First-principles data

When a sheet of TaS2 is calculated with DFT (PBE), the density of states within about 0.2 eV of the Fermi energy is 0.771 states/eV per atom.
We ran DFT (PBE) on Ba3TiO5 (I4/mcm) (at 8 GPa) (remark: doubtful) and found that its hole effective mass (harmonic mean over directions) is 1.186 m0.
When K2NiF4-type barium orthoplumbate (under 5 GPa pressure) is calculated with r2SCAN meta-GGA, the calculated bandgap energy is 1.71 eV. Measurements on Ba2PbO4 (tetragonal, I4/mmm) at ambient pressure find a band gap of 1.7 eV (powder).
When ordered Hg0.25Cd0.75S (Pm) (under 4.5 GPa pressure) is calculated with DFT (PBEsol) (remark: without LO-TO splitting), the ω_max(Γ) is 326 cm⁻¹.
When ordered CuIn0.5Al0.5O2 (P-3m1) (lattice parameters set to Cu2GaAlO4 values) is calculated with DFT (PBE) (remark: without LO-TO splitting), the ω_max(Γ) is 827 cm⁻¹.
We ran SevenNet-l3i5 (machine-learned potential) on ordered Pd2Ge0.5Si0.5 (Pmc2_1) and found that its mean atomic volume is 15.0 Å³ per atom.
We ran rev-vdW-DF2 on RhRu (P2/m) ((010) in-plane biaxial strain of +2.25%) (remark: doubtful: it includes the strain energy of another functional's geometry) and found that its strain energy E_s is 36.30 meV per atom.
We ran DFT (PBEsol) on AlSb (F-43m) and found that its Poisson's ratio (Voigt–Reuss–Hill average) is 0.273, its Vickers hardness H_V from an empirical formula is 4.387 GPa, its polycrystalline longitudinal elastic wave velocity v_l is 4.682 km/s, its polycrystalline transverse sound velocity is 2.617 km/s and its Debye characteristic temperature from elastic data is 281.9 K. When it is measured, the Poisson's ratio is 0.33 (zincblende), the Knoop hardness is 4 GPa, the longitudinal speed of sound is 4.91 km/s, the transverse speed of sound is 2.84 km/s and the Debye temperature is 292 K.
We ran HSE06@PBE on Hf2Se6Sn (P-3m1) and found that its calculated bandgap energy is 0.97 eV.
We ran DFT-LDA on ordered Zr0.5Ti0.5MoSi2 (Pmm2) (-2% strain applied along the [001] axis) and found that its density of states within about 0.2 eV of the Fermi energy is 0.579 states/eV per atom.
We ran optB88-vdW on As2Cd2Sr (P-3m1) (+1% strain applied along the [1-100] axis) and found that its strain energy E_s is 0.669 meV per atom and its uniaxial stress (tension positive) is 0.793 GPa.
We ran DFT (PBE) on Y2In3BP6 (Cm) and found that its average distance from the P site to the atoms in its nearest-neighbour shell is 2.570 Å.
When ordered LiCl0.75Br0.25 (Cmmm) (uniaxially strained by -3% along [100], zero transverse strain) is calculated with PET-OMAD-S (machine-learned potential), the lowest optical-branch frequency at the BZ center (negative for an imaginary mode) is 95.97 cm⁻¹.
We ran PBE+D3(BJ) on S4SnTi (P3m1) and found that its m_e* is 0.77 m0.
We ran DFT-LDA on AlNi (R-3m) (remark: doubtful) and found that its mean Fermi speed is 6.579 10⁵ m/s.
We ran DFT (PBE) on hexagonal WSi2 (P6222) (-3.6% biaxial strain in the (0001) plane) and found that its strain energy E_s is 51.90 meV per atom and its half-trace of the in-plane stress tensor (compression negative) is -18.08 GPa.
We ran MACE-MPA-0 (machine-learned potential) on ordered ScIn0.5Ga0.5O3 (R3) (-2.25% strain applied along the [11-20] axis) and found that its strain energy E_s is 3.725 meV per atom and its uniaxial stress (tension positive) is -4.371 GPa.
When Ge2HfO8Si (Cmm2) is calculated with HSEsol, the calculated bandgap energy is 4.41 eV.
We ran DFT (PBE) on ordered Hg0.2Zn0.8Se0.8Te0.2 (Imm2) ((001) in-plane biaxial strain of +2.4%) and found that its longest Te bond length in the first coordination shell is 2.655 Å and its relative change in the (001) interplanar spacing is -2.892 %.
We ran DFT-LDA on Ta2Si (I4/mcm) (+2% biaxial strain in the (100) plane) and found that its lattice parameter c is 5.109 Å, its D_calc is 13.64 g cm⁻³, its average distance from each atom to its closest neighbor is 2.592 Å, its smallest first-neighbour distance of silicon is 2.554 Å, its longest Si bond length in the first coordination shell is 2.621 Å and its relative change in the (100) interplanar spacing is -1.839 %. Experiment gives unstrained Ta2Si (C16, I4/mcm) a density of 13.5 g/cm³ (calculated from lattice constants). Experiment gives unstrained Ta2Si (CuAl2 type, I4/mcm) a = 6.157, c = 5.04 Å.
When cubic perovskite lead hafnate (optimization started from an orthorhombic Pmmm cell) is calculated with SevenNet-l3i5 (machine-learned potential), the mean atomic volume is 14.4 Å³ per atom. When PbHfO3 (Pbam) is measured, the volume is 14.10 Å³/atom (100 K, diffraction).
When LaVO3 (lanthanum vanadite) (Pm-3m) is calculated with DFT (PBEsol), the D_calc is 6.981 g cm⁻³, the average distance from each atom to its closest neighbor is 2.078 Å, the length of lattice vector a is 3.839 Å and the average distance from the La site to its 12 nearest neighbors is 2.715 Å. Experiment gives it a = 3.91 Å (perovskite).
When Al4CuNiW2 (P4/mmm) (+1.6% biaxial strain in (001), no Poisson relaxation) is calculated with WC, the density of states within about 0.2 eV of the Fermi energy is 0.778 states/eV per atom.
We ran DFT (PBEsol) on ordered Ga0.5Al0.5As (R3m) ((0001) in-plane biaxial strain of -0.8%) and found that its relative change in the (0001) interplanar spacing is 0.408 %.
We ran MACE-MPA-0 (machine-learned potential) on ordered KTa0.5Nb0.5O3 (Amm2) and found that its E_f is -2.71 eV/atom.
We ran DFT (PBE) on Ga10MnNd3 (Pmmm) and found that its E_f is -0.48 eV/atom.
When ordered Hf0.5Zr0.5O2 (Cmmm) is calculated with DFT-LDA (remark: doubtful: it includes the strain energy of another functional's geometry), the E_f is -3.86 eV/atom.
We ran DFT (PBE) on AgAlPdTi (F-43m) (lattice parameters set to TiPdAgGa values) and found that its density of states within about 0.2 eV of the Fermi energy is 0.540 states/eV per atom and its mean Fermi speed is 2.397 10⁵ m/s.
When ordered In0.5Ga0.5P0.25As0.75 (Pm) ((001) in-plane biaxial strain of -1.2%) is calculated with DFT (PBEsol), the strain energy E_s is 3.017 meV per atom and the half-trace of the in-plane stress tensor (compression negative) is -1.589 GPa.
We ran PET-OMat-S (machine-learned potential) on ZrWMoC2 (R3m) and found that its E_f is -0.24 eV/atom.
We ran PET-MAD-S 1.6 (machine-learned potential) on CMoN2Ti2 (P3m1) (remark: without LO-TO splitting) and found that its ω_max(Γ) is 628 cm⁻¹.
When α-lithium nitride is calculated with DFT (PBE), the calculated minimum direct energy gap is 1.273 eV.